DFT results

[rSCAN] Hf3ZrC3As (Pmmm): near-Fermi-level density of states (DOS, window half-width ≈ 0.2 eV) = 0.207 states/eV per atom
[PBEsol] Si2CGe (P-4m2): near-Fermi-level density of states (DOS, window half-width ≈ 0.2 eV) = 0.204 states/eV per atom
[r2SCAN] perovskite-type GdRh3B: near-Fermi-level density of states (DOS, window half-width ≈ 0.2 eV) = 0.478 states/eV per atom, spin polarization P close to the Fermi level = 14.61 %, maximum local spin moment = 6.833 μ_B
[r2SCAN+D3(BJ)] MoN (I4/mmm): near-Fermi-level density of states (DOS, window half-width ≈ 0.2 eV) = 0.443 states/eV per atom, mean Fermi speed = 4.896 10⁵ m/s, ΔE relative to P63mc = 282.5 meV atom⁻¹
[PBEsol] Co4InBi (P-6m2), at 3 GPa: near-Fermi-level density of states (DOS, window half-width ≈ 0.2 eV) = 1.688 states/eV per atom, spin polarization P close to the Fermi level = -58.62 %, maximum local spin moment = 1.204 μ_B
[PBE] TiAu (Pm-3m), constrained to the TiPd lattice: near-Fermi-level density of states (DOS, window half-width ≈ 0.2 eV) = 1.311 states/eV per atom, mean Fermi speed = 2.833 10⁵ m/s, spin polarization P close to the Fermi level = 23.45 %, maximum local spin moment = 0.447 μ_B; vs experiment: unstrained TiAu (orthorhombic Pmma): ordered moment = 0.15 μB (for Ti, neutron diffraction)
[LDA] PdReTe4 (P-3m1), under 6 GPa: near-Fermi-level density of states (DOS, window half-width ≈ 0.2 eV) = 0.880 states/eV per atom
[PBEsol] Cs2AuBiI6 (P4/mmm) (remark: doubtful): near-Fermi-level density of states (DOS, window half-width ≈ 0.2 eV) = 0.200 states/eV per atom
[LDA] Mg4Sb2Se (P4/mmm): near-Fermi-level density of states (DOS, window half-width ≈ 0.2 eV) = 0.378 states/eV per atom
[PBEsol] B2 NiMn (Pm-3m), at 10 GPa: near-Fermi-level density of states (DOS, window half-width ≈ 0.2 eV) = 0.780 states/eV per atom, mean Fermi speed = 3.513 10⁵ m/s, spin polarization P close to the Fermi level = -61.07 %, maximum local spin moment = 3.257 μ_B
[PBE] HfTlAlP2 (P-4m2), constrained to the HfTlAlAs2 lattice (remark: doubtful: the k-mesh, or the interpolation on it, may be too coarse): near-Fermi-level density of states (DOS, window half-width ≈ 0.2 eV) = 0.711 states/eV per atom
[PBEsol] Fe5Co3Pt2 (P4/mmm), -1% biaxial strain in the (001) plane: near-Fermi-level density of states (DOS, window half-width ≈ 0.2 eV) = 0.783 states/eV per atom, spin polarization P close to the Fermi level = -55.04 %, maximum local spin moment = 2.882 μ_B, strain-induced change in total energy = 1.250 meV atom⁻¹, mean in-plane stress (negative in compression) = -1.817 GPa
[SCAN] IrCoAl2 (Fm-3m): near-Fermi-level density of states (DOS, window half-width ≈ 0.2 eV) = 0.370 states/eV per atom, mean Fermi speed = 3.379 10⁵ m/s
[r2SCAN+rVV10] Ni3Sn2Bi2 (Cm): near-Fermi-level density of states (DOS, window half-width ≈ 0.2 eV) = 0.405 states/eV per atom
[PBE] MgCuPCl (Pmm2), +1.5% uniaxial strain along [100], other dimensions held: near-Fermi-level density of states (DOS, window half-width ≈ 0.2 eV) = 0.270 states/eV per atom, mean Fermi speed = 4.621 10⁵ m/s, strain-induced change in total energy = 0.752 meV atom⁻¹, tension-positive uniaxial stress = 0.806 GPa
[WC] MnP-type FeAs (Pnma) (remark: doubtful): near-Fermi-level density of states (DOS, window half-width ≈ 0.2 eV) = 0.285 states/eV per atom